Calculated properties

At the hybrid DFT (HSE06) level, BiHfBaKO6 (space group F-43m) (under an applied pressure of 12 GPa) shows a calculated band-gap energy of 3.4 eV.
At the r2SCAN+D3(BJ)-ATM level, hafnium(IV) nitride (Hf3N4) (space group I-43d) shows a calculated band-gap energy of 2.2 eV. In experiments on Hf3N4 (cubic Th3P4 type, I-43d), the band gap is 1.8 eV (nearly direct; spectroscopy combined with theory, soft X-ray spectroscopy).
At the DFT-LDA level, LiSbS2 (space group C2/c) (-0.8% uniaxial strain along [010]) (remark: doubtful) shows an elastic strain energy of 0.397 meV/atom and a uniaxial normal stress (compression negative) of -0.783 GPa.
According to rigid-ion Morse (force field), gamma-Ca2SiO4 (space group Pnma) has a cell volume per atom of 14 Å³/atom. When Ca2SiO4 (Pnma) is measured, the volume is 13.72 Å³/atom (diffraction).
At the EAM (force field) level, Co6WTa (space group P-6m2) ((11-20)-plane biaxial strain: -3.6%) shows a cell volume per atom of 12 Å³/atom.
According to PW91, NiInCo2 (space group Cmmm) (lattice fixed to that of Co2PdNi) has a net spin moment of 0.7 μB per atom.
At the DFT (PBEsol) level, erbium niobate (ErNbO4) (space group I-4m2) ((001)-plane biaxial strain: -1%) shows a cell volume per atom of 14 Å³/atom.
According to DFT (PBEsol), MoTi2NbN4 (space group P2/m) has a cell volume per atom of 10 Å³/atom.
At the DFT-LDA level, germanium-I shows an isotropic shear modulus μ (Hill approximation) of 55.33 GPa, a Hill-averaged Young's modulus of 132.5 GPa, an elastic constant C11 of 127.9 GPa, an elastic constant C12 of 45.31 GPa and an elastic constant C44 of 67.32 GPa. In experiments on Ge (Fd-3m), the shear modulus is 55 GPa (polycrystal, 298 K), the Young's modulus is 131.6 GPa (isotropic aggregate from single-crystal elastic data), the C11 is 129 GPa (cubic, single crystal, 298 K), the C12 is 48.26 GPa (diamond, single crystal, 298 K, adiabatic) and the C44 is 66.66 GPa (single crystal, 298 K).
At the hybrid DFT (HSE06) level, Al2SbBi (space group R3m) shows a calculated band-gap energy of 1.1 eV.
At the SCAN level, Sr2ScTaO6 (space group C2/m) (remark: doubtful) shows a hole effective mass mh* harmonically averaged over directions of 2.198 m_0.
According to DFT (PBE), MoRe6Co (space group P-6m2) has a mean density of states in a window of roughly ±0.2 eV centred on EF of 0.839 states/eV per atom.
According to DFT (PBEsol), rocksalt barium selenide (space group Fm-3m) has a cell length a of 6.550 angstrom, a ρ of 5.113 g/cm³, a mean NN distance of 3.275 angstrom, a shortest bond length from Se to its first coordination sphere of 3.275 angstrom and a longest Se bond length in the first coordination shell of 3.275 angstrom. In experiments on it, a = 6.633 Å (cubic) and the density is 5.02 g/cm³ (B1).
At the MACE-MPA-0 (machine-learned potential) level, InCu2YO4 (space group P-3m1) (remark: without LO-TO splitting) shows a highest phonon wavenumber at q = 0 (without LO–TO splitting) of 672 cm^-1.
According to DFT (PBE), Ni6Mn2Zr3 (space group Pmmn) has a max. atomic spin moment ms of 2.550 μ_B.
At the DFT (PBEsol) level, AgYO2 (space group P63/mmc) (-1% biaxial strain in the (11-20) plane) shows a lowest ω_opt(Γ) (< 0 if imaginary) of 23.14 cm^-1, an average high-frequency dielectric constant of 5.148 and a polarization-averaged long-wavelength refractive index of 2.269.
At the PET-OMat-S (machine-learned potential) level, Co2MoVSb4 (space group P-6m2) shows a K0 of 124 GPa.
According to DFT-LDA, NbTa2C3 (space group I4/mmm) (remark: doubtful: it includes the strain energy of another functional's geometry) has a heat of formation of -0.7 eV/atom.
According to DFT (PBE), cinnabar-phase mercury selenide has a cell volume per atom of 24 Å³/atom. In experiments on HgSe (F-43m), the volume is 28.07 Å³/atom (diffraction).
According to PET-MAD-S 1.6+D3(BJ) (machine-learned potential), AlGa3TlAs5 (space group R3m) has a lowest ω_opt(Γ) (< 0 if imaginary) of 29.48 cm^-1.
At the HSE06@PBE level, SnSi5C6 (space group P3m1) ((10-10)-plane biaxial strain: +0.75%) shows a calculated band-gap energy of 1.7 eV.
According to DFT (r2SCAN), a two-dimensional crystal of tungsten disulfide (WS2) has a mean density of states in a window of roughly ±0.2 eV centred on EF of 0.362 states/eV per atom.
At the DFT (PBE) level, WMoRuO9 (space group P4mm) (remark: doubtful) shows a mean density of states in a window of roughly ±0.4 eV centred on EF of 0.307 states/eV per atom.
According to MACE-MPA-0 (machine-learned potential), ZrHf3C3P (space group Pmmm) has a lowest ω_opt(Γ) (< 0 if imaginary) of 72.60 cm^-1.